Computed values

[MACE-MPA-0 (machine-learned potential)] InNa7O4 [Cmmm, orthorhombic] (remark: without LO-TO splitting): highest Γ-point phonon frequency = 325 cm-1
[MACE-MPA-0 (machine-learned potential)] KScCd2F8 [Cm, monoclinic], uniaxial strain ε = -0.75% along [010]: E(ε) − E(0) = 0.243 meV/atom, uniaxial stress σ (positive in tension) = -0.544 GPa
[DFT (PBEsol)] Hf2Ti2C3N [R3m]: N(E) within ~0.2 eV of E_F = 0.180 states/eV per atom
[WC] CaPd2Ge2 [I4/mmm, tetragonal], at 8 GPa: calculated VBM–CBM gap = 0.00 eV [measured: CaPd2Ge2 (I4/mmm) at ambient pressure: band gap 0 eV (a metal, no gap)]
[SCAN] NbV3O8 [C2/m, monoclinic]: maximum local spin moment = 1.361 μ_B
[DFT (r2SCAN)] Si2VMo2N5 [R3m, rhombohedral], uniaxial strain ε = +1.5% along [0001]: N(E) within ~0.2 eV of E_F = 0.381 states/eV per atom
[DFT (r2SCAN)] GeBi2S2Te2, 2D sheet, uniaxial ΔL/L_0 = +1.6% along the in-plane direction orthogonal to a shortest lattice vector (remark: doubtful): conduction band minimum below the vacuum level = 4.80 eV
[DFT (r2SCAN)] Nb2CuAl [Pmmm]: lattice constant a = 2.835 angstrom, unit-cell edge length b = 4.010 angstrom, unit cell dimension c = 5.542 angstrom, volumetric mass density = 7.284 g cm⁻³, average nearest-neighbor distance = 2.748 angstrom, shortest Cu–X distance (X in the first shell) = 2.771 angstrom
[DFT (PBEsol)] Cu3Sn [P63/mmc, hexagonal]: cell volume per atom = 13.8 Å³ per atom [measured: Cu3Sn (Cmcm): volume 14.27 Å³/atom (293 K, diffraction)]
[DFT (r2SCAN)] ordered InGa0.5Al0.5O3 [P-6m2, hexagonal]: calculated VBM–CBM gap = 2.51 eV
[rev-vdW-DF2] Ti2CTe2 [I4/mmm, tetragonal]: cell volume per atom = 22.3 Å³ per atom
[DFT (PBEsol)] GeSb2Te4, 2D sheet (remark: doubtful): conduction band minimum below the vacuum level = 4.68 eV